Simulation summary

ordered AgTe0.5S1.5 (#9) / r2SCAN / volume 24 Å³/atom [lab value: volume = 22.90 Å³/atom (diffraction)]